First-principles data

Q: What does DFT-PBEsol give for YB3O6 (Ibam) (-1.2% biaxial strain in the (100) plane)?
A: The hole conductivity effective mass (directional harmonic mean) is 2.498 m0, the elastic strain energy is 3.652 meV per atom and the average in-plane stress (σxx + σyy)/2 (tensile > 0) is -5.124 GPa.

Q: What does PET-OMat-S+D3(BJ) (machine-learned potential) give for a two-dimensional crystal of Hf3S5Te (in-plane strain: +1.5%, biaxial)?
A: The minimum optical phonon frequency ω_min at the Γ point (imaginary modes negative) is 49.41 cm^-1.

Task: estimate the r²SCAN+D4 result for Zn4S3Se (P3m1).
Answer: calculated energy gap 2.18 eV

Task: estimate the PET-OMat-S (machine-learned potential) result for HfTiN2 (#164).
Answer: GH 124.2 GPa, modulus of elasticity (Hill average) 316.2 GPa, elastic stiffness c11 392.7 GPa, elastic stiffness c12 94.62 GPa, elastic stiffness c13 160.8 GPa and elastic stiffness c33 504.7 GPa

Q: What does DFT-PBEsol give for GaAl7N8 (Cm)?
A: The calculated direct band gap is 3.766 eV.

Q: What does vdW-DF2 give for AuHgSn8 (#21) (uniaxial strain ε = +0.8% along [100])?
A: The calculated energy gap is 0.00 eV.

Q: What does PET-OMAD-S (machine-learned potential) give for TiSi5N8 (F-43m)?
A: The GH is 153.3 GPa, the modulus of elasticity (Hill average) is 387.4 GPa, the elastic stiffness c11 is 406.6 GPa, the elastic stiffness c12 is 205.7 GPa, the elastic stiffness c44 is 203.6 GPa and the Poisson's ratio (Voigt–Reuss–Hill average) is 0.263.

Q: What does PBE+U give for Ca2Mg2MnO5 (#166)?
A: The heat of formation is -2.89 eV per atom.

Task: estimate the DFT (LDA) result for HfSi7C4Ge4 (P3m1).
Answer: calculated energy gap 0.00 eV

Task: estimate the r²SCAN+rVV10 result for SnCuO2 (#99).
Answer: ⟨vF⟩ 4.583 10⁵ m/s

Task: estimate the RPBE result for Hf3Ti2N5 (C2/m) (+1.5% biaxial strain in the (100) plane).
Answer: electronic DOS in a window of about ±0.2 eV centered on the Fermi energy 0.395 states/eV per atom

Task: estimate the DFT-r2SCAN result for BaSb2Fe2O7 (#155).
Answer: net magnetization 0.00 μB per atom

Task: estimate the MACE-MPA-0 (machine-learned potential) result for ScInO3 (#161) (remark: without LO-TO splitting).
Answer: maximum zone-center phonon frequency (no LO-TO splitting) 606 cm^-1

Task: estimate the DFT-r2SCAN result for Ru9Rh (#187) (ε_biax = -1.2% in the (0001) plane).
Answer: electronic DOS in a window of about ±0.2 eV centered on the Fermi energy 0.800 states/eV per atom, elastic strain energy 8.562 meV per atom and average in-plane stress (σxx + σyy)/2 (tensile > 0) -8.874 GPa

Task: estimate the r²SCAN+rVV10 result for Sb2Te3 (R-3m) (-1.5% biaxial strain in the (0001) plane).
Answer: elastic strain energy 3.641 meV per atom and average in-plane stress (σxx + σyy)/2 (tensile > 0) -1.192 GPa

Task: estimate the DFT-PBEsol result for chalcopyrite CuInSe2 (#122).
Answer: lattice parameter a 5.755 Å, cell parameter along the c axis 11.58 Å, mass per unit volume 5.823 g/cm3 and mean nearest-neighbor separation 2.446 Å
As measured, it has a = 5.782, c = 11.62 Å (tetragonal) and a density of 5.77 g/cm³ (chalcopyrite).

Q: What does DFT-PBEsol give for Co3NiSi8 (I4/mmm) (remark: doubtful)?
A: The electronic DOS in a window of about ±0.4 eV centered on the Fermi energy is 0.268 states/eV per atom.

Q: What does vdW-DF2 give for TiPI (P3m1)?
A: The hole conductivity effective mass (directional harmonic mean) is 0.538 m0, the GH is 15.53 GPa, the modulus of elasticity (Hill average) is 39.40 GPa, the elastic stiffness c11 is 86.75 GPa and the elastic stiffness c12 is 23.27 GPa.

Task: estimate the DFT-PBEsol result for Mg3PtSe2Te2 (Pmmm).
Answer: B0 64 GPa

Q: What does GLLB-SC give for GaB3N2P2 (#25) (under 2 GPa pressure)?
A: The hole conductivity effective mass (directional harmonic mean) is 0.449 m0.

Task: estimate the PBE+D2 result for Ti2MnFe (#123) ((001) plane strained biaxially by +2.25%, remaining dimensions unchanged).
Answer: electronic DOS in a window of about ±0.2 eV centered on the Fermi energy 0.624 states/eV per atom, ⟨vF⟩ 3.815 10⁵ m/s, spin polarization near EF -54.62 % and largest atomic spin magnetic moment 0.871 Bohr magnetons

Q: What does PET-OMAD-S+D3(BJ) (machine-learned potential) give for KAuZrS3 (Cmcm)?
A: The cell volume per atom is 20.6 Å³ per atom.

Task: estimate the optB88-vdW result for SbNbH8 (#65).
Answer: cell volume per atom 10.3 Å³ per atom

Task: estimate the PET-OMat-S+D3(BJ) (machine-learned potential) result for trigonal Te (P3221).
Answer: minimum optical phonon frequency ω_min at the Γ point (imaginary modes negative) 82.26 cm^-1

Task: estimate the GW (G0W0 from PBE) result for KInClBr (P4mm) (on the lattice of TlInClBr).
Answer: calculated direct band gap 4.275 eV

Q: What does PBE+D3(BJ) give for CoZnAsCl (#8) (remark: not the ground state)?
A: The mass per unit volume is 4.602 g/cm3, the mean nearest-neighbor separation is 2.348 Å, the lattice parameter a is 6.596 Å, the lattice parameter b is 4.063 Å, the cell parameter along the c axis is 6.319 Å and the conventional unit cell angle β is 90.38 degrees.

Task: estimate the MACE-MPA-0 (machine-learned potential) result for LiFeO2 (#166) (remark: doubtful: the cell is unstable against strain in DFT).
Answer: B0 115 GPa
Measurements on LiFeO2 (disordered rock salt, Fm-3m) find a bulk modulus of 152.8 GPa (300 K, synchrotron powder XRD).

Task: estimate the DFT-PBEsol result for Al2PSb (#115) (remark: without LO-TO splitting).
Answer: maximum zone-center phonon frequency (no LO-TO splitting) 385 cm^-1

Q: What does DFT-PBEsol give for Fe3Pt2Ni3 (#47) (ε_biax = +0.5% in the (010) plane)?
A: The cell volume per atom is 12.1 Å³ per atom.

Q: What does PET-OMat-S (machine-learned potential) give for cubic CsSnBr3 (Pm-3m)?
A: The cell volume per atom is 41.1 Å³ per atom.

Q: What does r²SCAN0 give for CdCl2 (#164)?
A: The calculated energy gap is 5.97 eV.
As measured, CdCl2 (R-3m) has a band gap of 6.4 eV (single crystal, near-normal-incidence reflectance).

Task: estimate the PET-OMat-S (machine-learned potential) result for TiMoN2 (#123) (remark: without LO-TO splitting).
Answer: maximum zone-center phonon frequency (no LO-TO splitting) 457 cm^-1